compound  symmetry  case  observed  theory  remark  atomic volume [Å³ per atom]
Ag2Co3Cu2  I4mm, no. 107  -  -  SevenNet-l3i5 (machine-learned potential)  -  13.6
NiSi2Ti2  P4/mbm, no. 127  -  -  SevenNet-0 (machine-learned potential)  -  13.8
AuFe  Pm-3m, no. 221  -  -  PET-OMat-S (machine-learned potential)  not the ground state  15.3
Hg2STe2Zn  P3m1, no. 156  -  -  vdW-DF-cx  -  30.1
Fe6GaGe  P4/mmm, no. 123  -  -  SevenNet-0 (machine-learned potential)  -  12.1
SeO2  Fm-3m  -  SeO2 (P42/mbc): volume 14.75 Å³/atom (286 K, diffraction)  BEEF-vdW  -  11.2
uranyl fluoride (UO2F2)  R-3m, no. 166  -  volume 16.03 Å³/atom (diffraction)  SevenNet-l3i5+D3(BJ) (machine-learned potential)  -  16.4
ordered Sc2P0.5As0.5Bi  Imma, no. 74  C2/m atomic arrangement with 62% mixed pairs  -  DFT (PBEsol)  -  22.5
MoReSe8W2  Imm2, no. 44  +2% biaxial strain parallel to (010)  -  rev-vdW-DF2  -  21.0
Ni2In-type strontium fluoride  P6_3/mmc, no. 194  at p = 3 GPa  SrF2 (Fm-3m) at ambient pressure: volume 16.26 Å³/atom (diffraction)  hybrid DFT (HSE06)  -  13.7
V2TaIr9  P4/mmm  -  -  SevenNet-0 (machine-learned potential)  -  14.5
C4H16Cl4FeN2  P2_1/c, no. 14  at p = 1.5 GPa  C4H16Cl4FeN2 (P21/c) at ambient pressure: volume 11.92 Å³/atom (173 K, diffraction)  SevenNet-l3i5+D3(BJ) (machine-learned potential)  -  9.8
InN  F-43m  -  InN (P63mc): volume 15.39 Å³/atom (diffraction)  rSCAN  -  15.5
Pb2OF2  P42/nmc  -  volume 19.02 Å³/atom (diffraction)  SevenNet-l3i5 (machine-learned potential)  -  20.7
Hf2ZrMoSe8  C2/m  -  -  rev-vdW-DF2  -  24.2
silver metaphosphate (AgPO3)  R-3, no. 148  -  AgPO3 (P21/c): volume 13.24 Å³/atom (293 K, diffraction)  DFT (r2SCAN)  -  10.5
BaAu2SnSeS3  P1  -  -  HISS  -  27.6
Sb3ScSe4Te2  Cm, no. 8  -1% uniaxial deformation along [010]  -  PET-OMat-S+D3(BJ) (machine-learned potential)  -  27.6
In2GaAlO6  Cm  +1% biaxial strain in the (010) plane  -  DFT (PBEsol)  -  11.8
BCrO4  I-4, no. 82  -  -  PET-OMat-S (machine-learned potential)  -  13.2
Sc2H2FBr3  P3m1  -  -  HSE06+D3  -  17.3
AsCsNaRb  P6_3mc, no. 186  at p = 1 GPa  -  PET-OMAD-S (machine-learned potential)  -  34.6
ordered RuAsTe0.5Se0.5  P-1, no. 2  -  -  PET-MAD-S 1.6 (machine-learned potential)  -  19.0
Au2Lu  P6/mmm, no. 191  -  -  DFT (r2SCAN)  -  20.5